Computed values

Calculations on SnSi3Ge4 (P-4m2) (+1.6% uniaxial strain along [001], other dimensions held) with GFN1-xTB (tight binding) yield a wavenumber of the lowest-lying optical phonon at the Brillouin zone centre (negative if imaginary) of 44.21 cm^-1. Calculations on SrIn2P2 (P63/mmc) with PBE yield a hole effective mass mh* harmonically averaged over directions of 0.103 m₀. Calculations on ordered InP0.5As0.5 (P-4m2) (+3% biaxial strain in the (001) plane) with PBEsol yield a calculated energy gap of 0.0 eV. With PBEsol, we obtain for Hf4ZnSn (C2/m) (+1.5% biaxial strain in the (001) plane) an electronic DOS in a window of about ±0.2 eV centered on the Fermi energy of 0.451 states/eV per atom, an E(ε) − E(0) of 4.341 meV per atom and an average in-plane normal stress (+ tensile, − compressive) of 2.520 GPa. With HSE06@PBE, we obtain for In5Cl9 (R-3c) (at 6 GPa) a calculated energy gap of 2.8 eV. Calculations on Cr3Ga (Pm-3n) with PBE yield a ΔEf of 0.0 eV per atom. In the lab, Cr3Ga (Pm-3n) shows a formation enthalpy of -47.2 kJ/mol (powder, 298 K, direct synthesis calorimetry). Calculations on ZrVC2 (P4/mmm) with PBEsol yield a wavenumber of the lowest-lying optical phonon at the Brillouin zone centre (negative if imaginary) of 154.5 cm^-1. Calculations on FePtNi2 (Pmma) (+2.4% uniaxial strain along [100]) with PBEsol yield an electronic DOS in a window of about ±0.2 eV centered on the Fermi energy of 0.796 states/eV per atom, a spin polarization around the Fermi energy of -56.48 %, a maximum local spin moment of 2.983 Bohr magnetons, an E(ε) − E(0) of 5.490 meV per atom and a uniaxial stress (tension positive) of 5.967 GPa. With r²SCAN, we obtain for RuCoNiAl (F-43m) an average electron speed at the Fermi level of 2.502 10⁵ m/s and a maximum local spin moment of 1.608 Bohr magnetons. Calculations on BaPdNiAs2 (I-4m2) (+1% biaxial strain in the (110) plane) with PBEsol yield a lattice strain Δd/d0 of the (110) planes of -1.075 %. Calculations on LuScTa2O8 (Cm) (-3% uniaxial strain along [100], other dimensions held) with r²SCAN (remark: doubtful) yield a hole effective mass mh* harmonically averaged over directions of 5.478 m₀ and an E(ε) − E(0) of 11.63 meV per atom. Calculations on SrTiO3 (P63/mmc) (+1.2% biaxial strain in the (0001) plane) with PBE yield an a of 5.694 angstrom, a unit-cell parameter c of 13.77 angstrom, a ρ_calc of 4.729 g cm⁻³, a mean nearest-neighbour distance of 2.109 angstrom, a shortest bond length from Sr to its first coordination sphere of 2.661 angstrom and a longest center-to-vertex distance in the Sr coordination polyhedron of 2.865 angstrom. When unstrained SrTiO3 (Pm-3m) is measured, the density is 5.13 g/cm³ (synthetic). Calculations on LuNbO4 (I41/amd) with PET-OMAD-S (machine-learned potential) yield a wavenumber of the lowest-lying optical phonon at the Brillouin zone centre (negative if imaginary) of -68.03 cm^-1. With PBE0@PBE, we obtain for ordered Cs0.5K0.5Cl (R-3m) (-0.5% biaxial strain in the (0001) plane) a calculated energy gap of 7.1 eV. With WC, we obtain for Fe3PdNi2 (C2/m) (+2% biaxial strain in the (001) plane) an electronic DOS in a window of about ±0.2 eV centered on the Fermi energy of 0.830 states/eV per atom, a spin polarization around the Fermi energy of -62.71 % and a maximum local spin moment of 2.852 Bohr magnetons. With PBE, we obtain for ordered Zr0.25Hf0.75O2 (C2/m) a cell volume per atom of 14 A^3/atom. With PET-OMat-S (machine-learned potential), we obtain for YSc4N5 (C2/m) (-1% biaxial strain in the (001) plane) an E(ε) − E(0) of 3.237 meV per atom and an average in-plane normal stress (+ tensile, − compressive) of -4.290 GPa. Calculations on RhPtPb4 (I422) (+6.75% shear strain between [001] and [110]) with PBE yield a calculated energy gap of 0.0 eV. With PBE+D3(BJ), we obtain for Na6PBi (R-3m) (+2.4% biaxial strain in the (0001) plane) an E(ε) − E(0) of 5.266 meV per atom and an average in-plane normal stress (+ tensile, − compressive) of 1.436 GPa. Calculations on Al4TeSe2S (P3m1) (on the lattice of Ga4TeSe2S) with HSE06@PBE yield a calculated energy gap of 1.5 eV. With PBEsol, we obtain for KLiTa2O6 (R3) a calculated energy gap of 2.8 eV. Calculations on AlBP2 (P-4m2) with MACE-MPA-0 (machine-learned potential) yield a compression modulus of 80 GPa. Calculations on MgPbO2 (Amm2) with PBEsol yield a cell volume per atom of 14 A^3/atom. Calculations on HfNbTi2O8 (P422) (-1.6% biaxial strain in the (100) plane) with PBEsol (remark: doubtful: the cells may differ in a second way, such as a distortion that only some of them made, so their differences needn't come from the stated change) yield an electronic DOS in a window of about ±0.4 eV centered on the Fermi energy of 0.294 states/eV per atom, a spin polarization around the Fermi energy of 66.65 %, an E(ε) − E(0) of 6.343 meV per atom and an average in-plane normal stress (+ tensile, − compressive) of -7.373 GPa.